DFT results

r2SCAN+U gives Cr3VO6 in R3 a theoretical density of 5.12 g cm⁻³ and an energy relative to the most stable decomposition products of 5 meV atom⁻¹.
DFT-PBE gives Ni4P in Cmcm a theoretical density of 7.94 g cm⁻³, an energy relative to the most stable decomposition products of 69 meV atom⁻¹, an energy of cohesion of 4.79 eV atom⁻¹ and a DOS(E_F) of 0.84 per eV per atom. When Ni4P (amorphous) is measured, the density is 8 g/cm³.
DFT-r2SCAN gives Na4Mn2O5 in Fddd a largest local moment of 3.11 μB, a J_s of 0.00 T and an energy of the lowest non-ferromagnetic order relative to the ferromagnetic state of -149 meV per magnetic atom.
DFT-r2SCAN predicts that RbBaI3 in Pnma has an average volume per atom of 52 A^3/atom.
DFT-r2SCAN predicts that monoclinic KYW2O8 has a magnetic moment of 0.0 μB per atom.
r2SCAN+U gives Rb8Mn4F19 in P4mm a theoretical density of 3.58 g cm⁻³ and an energy relative to the most stable decomposition products of 27 meV atom⁻¹.
DFT-r2SCAN predicts that NaFe2P2 in I4/mmm has an E_form of -0.4 eV atom⁻¹.
r2SCAN+rVV10 predicts that RbNbB2O6 in Pmn21 has an E_form of -2.7 eV atom⁻¹.
r2SCAN+U gives SrMgMn2O6 in Pmn21 a magnetic moment of 0.0 μB per atom.
r2SCAN+rVV10 gives Hg2CdO3 in Cmcm a theoretical density of 10.13 g cm⁻³, an energy relative to the most stable decomposition products of 19 meV atom⁻¹ and an energy of cohesion of 2.62 eV atom⁻¹.
DFT-r2SCAN gives RbH2PO4 in P21/c a theoretical density of 3.94 g cm⁻³, an energy relative to the most stable decomposition products of 497 meV atom⁻¹ and an energy of cohesion of 3.98 eV atom⁻¹. In the lab, RbH2PO4 (tetragonal, I-42d) shows a density of 2.8 g/cm³ (single crystal, 298 K).
DFT-r2SCAN gives NiRh2O4 in Fd-3m an average volume per atom of 11 A^3/atom.
DFT-HSE06 predicts that LiCuCl2 in C2/m has a calculated E_g (direct) of 5.11 eV.
DFT-r2SCAN gives BaMnGe in P4/nmm a largest local moment of 4.09 μB, a J_s of 0.00 T, a magnitude of the spin polarization at the Fermi level of 0.0 % and an energy of the lowest non-ferromagnetic order relative to the ferromagnetic state of -233 meV per magnetic atom. When it is measured, the ordered moment is 3.7 μB (for Mn, by neutron diffraction).
DFT-PBE gives Cs3SbF6 in Fm-3m an E_form of -2.6 eV atom⁻¹.
r2SCAN+rVV10 predicts that Rb3PbSb3 in Cm has a magnetic moment of 0.0 μB per atom.